Crystal & Space group & System & Theory & Remark & Volume [Å³/atom] & lab value \\
\hline
rhombohedral Hf-Cr-Mn compound Hf₂Cr₃Mn & R3̄m & - & AM05 & - & 14.0 & - \\
CuInSSe & I212121 & - & DFT-PBEsol & - & 22.3 & - \\
tetragonal Cs₂NbOF₅ & I4mm & - & DFT-PBEsol & - & 21.4 & - \\
YSc2In3Se6 & C2/m & - & SevenNet-0 (machine-learned potential) & - & 27.1 & - \\
tetragonal ordered Mg₀.₅Zn₀.₅O & I4₁/amd & -0.8% uniaxial deformation along [001] & rigid-ion Morse (force field) & - & 9.3 & - \\
rhombohedral potassium copper antimonide (K₃Cu₃Sb₂) & R3̄m & - & PET-OMAD-S (machine-learned potential) & - & 27.0 & - \\
Nb2S3Se & Pm & - & rVV10 & - & 20.8 & - \\
Ti2PtSi2 & P4/mbm & - & BLYP & - & 15.6 & - \\
NbZrW & Imma & - & PET-MAD-S 1.6 (machine-learned potential) & - & 19.4 & - \\
Ta2BeNb3 & R-3m & - & PET-OMat-S (machine-learned potential) & - & 17.1 & - \\
orthorhombic V-Ni compound V₂Ni & Fmmm & (010) biaxial strain, ε = -1% & DFT-PBEsol & - & 11.8 & - \\
tetragonal Li-Ba-In-Bi compound LiBaInBi₂ & I4̄m2 & - & DFT-r2SCAN & - & 32.1 & - \\
Ga4Si & I4/m & - & MACE-MPA-0 (machine-learned potential) & doubtful: it relaxed to a cell whose proportions differ from the given one's by over 8% & 18.2 & - \\
Fe2PtPd & Cmmm & - & DFT-PBEsol & - & 13.3 & - \\
orthorhombic beryllium silicon nitride & - & (001) biaxial strain, ε = -1.6% & PET-OMat-S (machine-learned potential) & - & 8.3 & unstrained BeSiN2 (Pna21): volume = 8.36 Å³/atom (diffraction) \\
tetragonal titanium zirconium vanadium germanide (Ti₂ZrVGe₂) & P4̄m2 & - & DFT-HSE06 & - & 16.7 & - \\
orthorhombic Ti-Nb-Ni-Pd compound Ti₆Nb₃NiPd₂ & Cmmm & - & DFT-PBEsol & - & 15.6 & - \\
TaPt4 & I4/m & - & DFT-r2SCAN & - & 15.6 & - \\
D1a WNi₄ & - & -1% uniaxial deformation along [100] & CHGNet 0.3.0 (machine-learned potential) & - & 11.7 & unstrained WNi4 (I4/m): volume = 11.67 Å³/atom (diffraction) \\
trigonal magnesium zirconium nitride (Mg₂ZrN₂) & P3̄m1 & -2% uniaxial deformation along [0001] & DFT-r2SCAN & - & 13.5 & - \\
tetragonal Sr-Ag-Sn compound SrAgSn₃ & I4mm & - & DFT-r2SCAN & - & 28.1 & - \\
cubic ordered Mg₀.₅Cd₀.₅Sc & Fm3̄m & - & DFT-r2SCAN & - & 22.3 & - \\
monoclinic scandium zirconium nitride (ScZrN₂) & C2/m & - & MACE-MPA-0 (machine-learned potential) & - & 11.8 & - \\
BaPt2As & I-42d & -2% uniaxial strain along [110] & r²SCAN+SOC & - & 27.4 & - \\
cubic magnesium silicide & Fm3̄m & - & DFT-HSE06 & - & 21.1 & volume = 21.22 Å³/atom (diffraction) \\
pyrite palladium diselenide & - & - & PET-OMAD-S (machine-learned potential) & - & 19.4 & PdSe2 (Pbca): volume = 21.20 Å³/atom (diffraction) \\
rhombohedral ordered Cd₀.₄Zn₀.₆S & R3m & - & PET-OMAD-S (machine-learned potential) & - & 21.3 & - \\
tetragonal potassium lithium vanadium oxide (KLi₂VO₄) & I4̄2m & - & DFT-PBEsol & - & 12.3 & - \\
Ba4PbO5 & I4 & - & SevenNet-l3i5 (machine-learned potential) & - & 21.5 & - \\
trigonal Cd₄Hg₂STe₅ & P3m1 & (0001) biaxial strain, ε = +1% & DFT-HSE06 & - & 34.1 & - \\
tetragonal lanthanum gold nitride (LaAuN) & P4/nmm & - & PET-MAD-S 1.6 (machine-learned potential) & - & 18.2 & - \\
trigonal sodium lithium actinium phosphide (NaLi₂AcP₂) & P3̄m1 & (0001) biaxial strain, ε = -3% & DFT-PBEsol & - & 18.9 & - \\